Crystal	Space group	System	Method	Remark	Result	lab value
face-centered cubic cobalt	-	-	DFT-r2SCAN	-	electronic density of states near the Fermi level (within about 0.4 eV) 0.731 states/eV per atom; spin polarization near E_F -65.13 %; maximum local spin moment 1.875 μB	Co (cubic close-packed (fcc), nanocrystalline, Fm-3m): ordered moment = 1.8 μB (film, 21.6 nm, for Co, 300 K, SQUID magnetometry)
CoNi3Si8	Cmmm, #65	neutral Si-on-Ni antisite defect (Si_Ni) (site 1 of 2), 24-atom cell	DFT-PBE	-	electronic density of states near the Fermi level (within about 0.4 eV) 0.280 states/eV per atom	-
zinc-blende InP	F-43m	neutral In-on-P antisite, 32-atom cell, In-rich	DFT-PBE	-	defect formation enthalpy ΔH_f 2.18 eV	-
CoNi2Si6	P-3m1, #164	-	DFT-PBEsol	-	formation energy per atom -0.52 eV atom⁻¹	-
mercury	-	thin (101)-oriented layer, about 12 Å thick, with Zn for the outermost Hg	DFT-PBEsol	-	vacuum work function 4.38 eV	-
CaCo2P2	I4/mmm, #139	neutral P-on-Co antisite defect (P_Co), 25-atom cell	DFT-r2SCAN	-	electronic density of states near the Fermi level (within about 0.4 eV) 0.417 states/eV per atom; spin polarization near E_F 7.89 %; maximum local spin moment 0.750 μB	-
BN	-	sheet	DFT-r2SCAN	-	E_vac − E_CBM 0.80 eV	-
GaAl2N3	Cmc21, #36	-	rSCAN	doubtful: it includes the strain energy of another functional's geometry	formation energy per atom -1.37 eV atom⁻¹	-
copper	-	thin (111)-oriented layer, about 10 Å thick, with Ni for the outermost Cu	DFT (LDA)	doubtful	magnetization M 0.09 μ_B/atom	-
Hf2TeSe3	P3m1, #156	-	DFT (LDA)	-	electronic density of states near the Fermi level (within about 0.4 eV) 0.198 states/eV per atom	-
KLaTe2	R-3m, #166	neutral native K interstitial (K_i), 28-atom cell	DFT-HSE06	-	theoretical max. energy gap near E_F 2.154 eV; theoretical HOMO-LUMO gap 0.000 eV; net spin magnetic moment per cell 1 μB; maximum local spin moment 0.102 μB	-
InGaAlP3	P3m1	-	DFT-PBE	-	compression modulus 71 GPa	-
CsCl-type MgTl	-	Sn substituting for Tl (Sn_Tl), 25% Sn	DFT (LDA)	-	electronic density of states near the Fermi level (within about 0.4 eV) 0.418 states/eV per atom	-
In2AsSb	R3m, #160	-	DFT-PBE	-	lattice parameter along the a axis 4.534 angstrom; cell parameter along the c axis 44.41 angstrom	-
Ga5Sb4As	Cm, #8	-	DFT-PBE	-	theoretical E_g 0.00 eV	GaAs0.2Sb0.8 (alloy, F-43m): band gap = 0.68 eV (polycrystal, 300 K, optical)
Au5Sn	R32	Al substituting for Sn, 1 in 4	DFT (LDA)	doubtful: it includes the strain energy of another functional's geometry	ΔE_sub -0.63 eV	-
Zr6P2O	C2/m, #12	neutral Zr vacancy (V_Zr) (15-fold site), 27-atom cell, from the pure elements	DFT (LDA)	doubtful: it includes the strain energy of another functional's geometry	defect formation enthalpy ΔH_f 3.31 eV	-
SnSi7Ge8	I-4m2, #119	neutral Sn-on-Ge antisite defect (Sn_Ge) (next to 3 Si and 1 Sn), 32-atom cell, from the pure elements	SevenNet-0+D3(BJ) (machine-learned potential)	-	defect formation enthalpy ΔH_f 0.51 eV	-
GaAl2As2Sb	P3m1, #156	-	DFT-PBEsol	doubtful	Hill-averaged shear modulus G_H 31.24 GPa; E_Hill 80.36 GPa; C11 105.3 GPa; C12 47.09 GPa; C13 33.20 GPa; C33 126.1 GPa	-
ScAlN2	R-3m, #166	neutral Sc vacancy (V_Sc), under +2% of biaxial strain in the (0001) plane ({111} on the underlying cubic axes), 32-atom cell, from the pure elements	MACE-MPA-0+D3(BJ) (machine-learned potential)	-	defect formation enthalpy ΔH_f 8.18 eV	-
Hf2ZrS6	-	neutral S vacancy (V_S) (next to 2 Hf and 1 Zr) in a sheet, 27-atom cell, from the pure elements	DFT-PBE	doubtful	defect formation enthalpy ΔH_f 3.25 eV	-
rock salt hafnium carbide	Fm-3m, #225	Cl substituting for C (Cl_C), 1 in 16	DFT-PBEsol	-	electronic density of states near the Fermi level (within about 0.4 eV) 0.205 states/eV per atom	-
CoNiCu(110) surface	I4mm, #107	3.5 Å film	PET-OMat-S (machine-learned potential)	-	surface energy σ 2.13 J/m2	-
Na7Al3O8	P-1, #2	Si substituting for Al (Si_Al) (site 2 of 3), 1 in 6	DFT-r2SCAN	-	lattice parameter along the a axis 5.840 angstrom; unit-cell parameter b 7.940 angstrom; cell parameter along the c axis 11.37 angstrom; mean distance between the dopant and its 4 nearest neighbours 1.651 angstrom; relative change in mean atomic volume 1.447 %	-
PbGeCSi	P3m1, #156	Sb substituting for Ge (Sb_Ge), 25% Sb	DFT-PBE	-	electronic density of states near the Fermi level (within about 0.4 eV) 0.281 states/eV per atom	-
GeSb2SeTe3	Cm	-	HSE06@PBE	doubtful: the step to a band edge, which was taken from another method's bands, may not hold here	theoretical E_g 0.31 eV	-
chalcopyrite copper gallium diselenide(110) surface	-	6.0 Å film	RPBE	-	E_vac − E_CBM 4.41 eV	CuGaSe2 (I-42d): electron affinity = 4 eV
CaPd2Ge2	I4/mmm, #139	Sn substituting for Ge (Sn_Ge), 1 in 10	DFT (LDA)	doubtful: it includes the strain energy of another functional's geometry	ΔE_sub 0.31 eV	-
3R-tungsten disulfide	R3m, #160	ultrathin sheet, 1 layer	r²SCAN+rVV10	-	ionization potential (IP) 5.96 eV	WS2 (R3m): ionisation energy = 5.74 eV (film, 1 layer)
HfZrTi2O8	I-4, #82	-	DFT-PBE	-	formation energy per atom -3.22 eV atom⁻¹	-
SnGeSSe3	Pm, #6	-	PET-MAD-S 1.6+D3(BJ) (machine-learned potential)	-	formation energy per atom -0.32 eV atom⁻¹	-
SiO2	I-4m2	neutral O vacancy (site 2 of 3), 30-atom cell	PBE0@PBE	-	theoretical max. energy gap near E_F 7.303 eV; theoretical HOMO-LUMO gap 7.303 eV	undoped SiO2 (phase not stated): band gap = 9.0 eV (indirect)